MACE-MPA-0 (machine-learned potential) run on Co3Mn2Ta (space group #65) finished: volume = 12.8 Å³ per atom
r2SCAN run on AuRb4Br2Cl (space group #10) (remark: doubtful) finished: harmonic mean of the directional hole effective masses = 2.358 m0
r2SCAN run on Ti4C2SSe (space group P-6m2) finished: lattice constant a = 3.234 angstrom, lattice parameter c = 11.42 angstrom
HSE06 run on β-MoZnO4, palladium dopant on a zinc site (Pd_Zn), sublattice concentration 1/4 finished: substitution energy = 2.93 eV
r2SCAN run on Nb3Ge2 (space group #127), neutral germanium-on-niobium antisite defect (Ge_Nb) (6-fold site), 30-site supercell finished: density of states within about 0.4 eV of the Fermi energy = 0.481 states/eV per atom
r2SCAN+rVV10 run on SnCuCa (space group #129), cobalt dopant on a copper site (Co_Cu), sublattice concentration 1/8 finished: density of states within about 0.4 eV of the Fermi energy = 0.445 states/eV per atom, spin polarisation of the electronic states near the Fermi level = -0.01 %, net spin magnetic moment per cell = 2.146 Bohr magnetons, maximum atom-resolved spin moment = 1.853 Bohr magnetons
r2SCAN run on W2GeSi3 (space group P21/m), (100) surface, 9.1 Å film finished: density of states within about 0.2 eV of the Fermi energy = 0.418 states/eV per atom
PBEsol run on SnSSe (space group #160), neutral sulfur vacancy (V_S) (site 1 of 2), 24-site supercell finished: calculated electronic gap between occupied and empty levels = 0.000 eV
r2SCAN run on Al2YbSi2 (11-20) (space group #164), film 16.5 angstroms in thickness (remark: doubtful) finished: density of states within about 0.2 eV of the Fermi energy = 1.686 states/eV per atom
TPSSh run on Cd2ZnHg5S2Te6 (space group Cm) (remark: doubtful: it includes the strain energy of another functional's geometry) finished: excess enthalpy over a mechanical mixture of Pmm2 CdHg3STe3 and Pmm2 CdZn3STe3 = 2.091 meV atom⁻¹
PBEsol run on orthorhombic BeSiN2, sulfur dopant on a nitrogen site (S_N) (site 2 of 2), sublattice concentration 1/32 (remark: doubtful: the cell isn't fully relaxed) finished: net spin magnetic moment per cell = 1 Bohr magnetons, maximum atom-resolved spin moment = 0.098 Bohr magnetons
PET-OMat-S (machine-learned potential) run on GaIn4P3Sb2 (space group #22), bismuth dopant on an antimony site (Bi_Sb), sublattice concentration 1/6 finished: substitution energy = 0.41 eV
HSE06 run on Al3Cu4Ag (space group #51), lead dopant on a silver site (Pb_Ag), sublattice concentration 1/4 finished: density of states within about 0.4 eV of the Fermi energy = 0.195 states/eV per atom
r2SCAN run on BiPdMg2 (space group #123) finished: heat of formation = -0.38 eV per atom
HSE06 run on Ga5In2GeP2As6 (space group #1), near pair finished: calculated electronic gap between occupied and empty levels = 0.000 eV
r2SCAN run on Zn2CdMgO4 (space group #10), neutral oxygen vacancy (V_O) (next to 1 Cd, 2 Mg and 3 Zn), 32-site supercell finished: average nearest-neighbor outward relaxation at the defect site = -0.031 angstrom, largest atomic shift in the host crystal = 0.602 angstrom
optPBE-vdW run on RhRuZr2 (space group #38) finished: volume = 18.2 Å³ per atom
rev-vdW-DF2 run on ordered TiCl1.5Br1.5 (space group #189), neutral chlorine interstitial (Cl_i), 24-atom supercell, referenced to the pure elements finished: energy of formation = 0.05 eV
PBEsol+DMFT run on ZnNiCoZr (space group #216) finished: highest long-lived on-site d-electron moment in the paramagnetic (PM) phase = 0.389 Bohr magnetons, highest instantaneous on-site magnetic moment of the d electrons = 1.439 Bohr magnetons
PBEsol run on kyanite (Al2SiO5), ruthenium dopant on a silicon site (Ru_Si) (site 1 of 2), sublattice concentration 1/4 finished: substitution energy = 8.56 eV
PET-OMat-S (machine-learned potential) run on Y2LaMg9 (space group #12), neutral magnesium vacancy (V_Mg) (site 1 of 3), 36-atom supercell, referenced to the pure elements finished: energy of formation = 1.21 eV
LDA run on HfZr4Se10 (space group C2/m), neutral Se vacancy (site 3 of 5), 30-atom cell (remark: doubtful: the moment doesn't fit the electron count, so bands are partly filled on this k-mesh) finished: net spin magnetic moment per cell = 0.802 Bohr magnetons, maximum atom-resolved spin moment = 0.229 Bohr magnetons
PBEsol run on Ni9Ag2AuC3 (space group P-3m1) finished: density ρ = 9.977 g cm⁻³, average nearest-neighbor distance = 2.047 angstrom, lattice constant a = 5.351 angstrom, lattice parameter c = 6.557 angstrom, average distance between Au and its 12 nearest neighbours = 2.672 angstrom, average distance between Ag and its 12 nearest neighbours = 2.678 angstrom
r2SCAN run on MgS (space group F-43m) finished: volume = 22.6 Å³ per atom [experiment: MgS (Fm-3m): volume = 17.61 Å³/atom (diffraction)]